Simulation summary

Task: estimate the rVV10 result for a neutral germanium monovacancy (site 3 of 3) in Ge₃BrI₅ (P3m1) (36-atom simulation cell).
Answer: average outward displacement of the defect's nearest neighbors -0.084 Å and largest displacement of a host atom 0.126 Å

Task: estimate the PET-OMat-S (machine-learned potential) result for niobium tetratelluride (P4/mcc).
Answer: enthalpy of formation -0.33 eV atom⁻¹

Q: What does PET-MAD-S 1.6 (machine-learned potential) give for AuBe (P213)?
A: The enthalpy of formation is -0.13 eV atom⁻¹.

Task: estimate the rev-vdW-DF2 result for Ru₂NbTi (Fm3̄m).
Answer: average DOS within approximately ±0.4 eV of the Fermi level 0.868 states/eV per atom

Q: What does r²SCAN give for a neutral cadmium-on-zinc antisite defect in ordered Cd₀.₇₅Zn₀.₂₅Te (P4̄3m) (pure-element reservoirs, 32-atom supercell)?
A: The defect formation enthalpy ΔH_f is -0.03 eV.

Task: estimate the PET-OMat-S (machine-learned potential) result for MoCaS₂Cl (I4̄m2).
Answer: Voigt–Reuss–Hill shear modulus 15.84 GPa, aggregate Young's modulus Y (VRH) 43.46 GPa, C11 76.57 GPa, C12 39.39 GPa, C13 41.71 GPa and C33 123.2 GPa

Q: What does HSE06 give for the (100) surface of ordered Ge₀.₄Si₀.₆ (C2/m) (slab thickness 9.8 Å, H-passivated)?
A: The electron affinity is 3.27 eV.

Q: What does r²SCAN give for CrKAs₂S₇ (C2)?
A: The largest single-site spin moment (m_max) is 2.884 μB.

Task: estimate the PBEsol+D3 result for the (110) surface of aluminum arsenide (film thickness 4.1 Å) (remark: doubtful: it includes the strain energy of another functional's geometry).
Answer: surface energy σ 0.83 J m-2

Task: estimate the PBE result for a neutral oxygen interstitial defect in gold (Im3̄m) (pure-element reservoirs, 32-atom supercell) (remark: doubtful).
Answer: defect formation enthalpy ΔH_f 1.70 eV

Task: estimate the PBEsol result for the (001) surface of bcc tantalum (film thickness 10.0 Å).
Answer: calculated E_gap 0.00 eV
In the lab, bulk Ta (Im-3m) shows a band gap of 0 eV (a metal, no gap).

Task: estimate the PBE result for a 2D sheet of ordered MoSe₁.₅S₀.₅ (remark: doubtful).
Answer: ionisation energy 5.27 eV

Q: What does PBEsol give for the (110) surface of CoRuTaTi (P4mm) (film thickness 8.6 Å)?
A: The average DOS within approximately ±0.2 eV of the Fermi level is 0.840 states/eV per atom, the electron spin polarization in an energy window around E_F is 19.05 % and the largest single-site spin moment (m_max) is 0.989 μB.

Q: What does revTPSS give for the (110) surface of InN (F-43m) (5.4 Å film)?
A: The ionisation energy is 5.16 eV.

Task: estimate the PBEsol result for HfTh3Pd12 (P-3m1).
Answer: mean atomic volume 17.3 A^3/atom

Task: estimate the r²SCAN result for a nitrogen-for-oxygen substitution (next to 1 Ti and 2 Zr) in ordered Zr₀.₅Ti₀.₅O₂ (Pmc2₁) (substituted fraction x = 1/16).
Answer: substitution energy E_sub 5.64 eV

Task: estimate the r²SCAN result for Bi₄O₄IBr₃ (Pm).
Answer: mean interatomic distance between bromine and its 3 nearest neighbouring atoms 3.175 Å and mean interatomic distance between iodine and its 3 nearest neighbouring atoms 3.298 Å

Q: What does PBEsol give for ordered TiSi₀.₅Ge₀.₅ (P6̄m2) (remark: doubtful)?
A: The average DOS within approximately ±0.2 eV of the Fermi level is 0.485 states/eV per atom.

Q: What does r²SCAN give for a neutral carbon monovacancy (next to 3 Nb and 3 Ta) in NbTa₂C₃ (P3̄m1) (24-atom simulation cell)?
A: The average outward displacement of the defect's nearest neighbors is 0.036 Å and the largest displacement of a host atom is 0.042 Å.

Q: What does PET-OMAD-S (machine-learned potential) give for the (001) surface of Au4Ag (Immm) (22.1 Å film)?
A: The surface energy σ is 1.16 J m-2.

Q: What does LDA+SOC give for the (100) surface of Te2Se (C2) (10.8 Å film)?
A: The electron affinity is 4.37 eV.

Q: What does rev-vdW-DF2 give for a sheet of Bi2S3 (R-3m) (1 layer)?
A: The cleaving energy is 0.30 J m-2.

Q: What does PBE give for a neutral zinc interstitial in zinc telluride (32-atom simulation cell)?
A: The calculated widest DOS gap near the Fermi level E_F is 0.363 eV and the calculated ε(lowest unoccupied) − ε(highest occupied) is 0.347 eV.
Experiment gives undoped ZnTe (F-43m) a band gap of 2.2 eV (approximate).

Task: estimate the HSE06 result for a sheet of SnPtS4 (P2/m) (2 layers).
Answer: ionisation energy 6.72 eV